DFT results

Crystal	Space group	Functional	Remark	Bulk modulus [GPa]	measured
Li$_{2}$ScTa	Pmm2	PBE	-	52	-
InGaAlN$_{3}$	P3m1	PET-OMat-S (machine-learned potential)	-	152	-
Rb$_{2}$Au$_{2}$ICl$_{5}$	P1	PET-OMat-S+D3(BJ) (machine-learned potential)	-	14	-
PtPdSi$_{2}$	P2$_{1}$/m	PET-OMat-S (machine-learned potential)	-	157	-
Co$_{2}$Cu	C2/m	MACE-MPA-0 (machine-learned potential)	-	161	-
CuAu-ordered GaSb$_{0.5}$As$_{0.5}$	P$\bar{4}$m2	PBE+D3	-	54	-
Cu4InGa3O8	P-3m1	PBEsol	-	156	-
AlInO$_{3}$	R3c	PBE	-	167	-
Ca2AuN	Cmcm	PBEsol	-	66	-
CdHg3STe3	Pmm2	MACE-MPA-0 (machine-learned potential)	-	37	-
GeSe	R3m	rev-vdW-DF2	-	39	GeSe (Pnma): bulk modulus = 37.9 GPa
MoSeTe	P63mc	PET-OMAD-S+D3(BJ) (machine-learned potential)	-	84	-
GaAl$_{2}$As$_{3}$	Imm2	PBE	-	65	-
Ca$_{10}$ZnCdO$_{12}$	C2/m	MACE-MPA-0 (machine-learned potential)	-	107	-
Mo3ReS8	Imm2, orthorhombic	GFN1-xTB (tight binding)	doubtful: it relaxed to a cell whose proportions differ from the given one's by over 8%	52	-
CoPtNi	P4/nmm	EAM (force field)	-	192	-
Ta3Nb	Fm-3m	PET-MAD-S 1.6 (machine-learned potential)	-	127	-
MgSc$_{3}$Ag$_{4}$	Im$\bar{3}$m	PET-MAD-S 1.6 (machine-learned potential)	-	74	-
Al4PSbAs2	Cm	PBE	-	65	-
Sc$_{2}$GaAl$_{3}$N$_{6}$	C2/m	PET-OMAD-S (machine-learned potential)	-	218	-
Hf$_{2}$CN	P4/mmm	SevenNet-0 (machine-learned potential)	-	256	-
Li$_{2}$N$_{2}$S$_{3}$O$_{3}$	C2	MACE-MPA-0 (machine-learned potential)	-	22	-
IrPd$_{2}$NiGe$_{2}$	P4/nmm	PBEsol	-	189	-
ordered Cs$_{0.25}$Rb$_{0.75}$H	Pm$\bar{3}$m	PBE+D3	-	10	-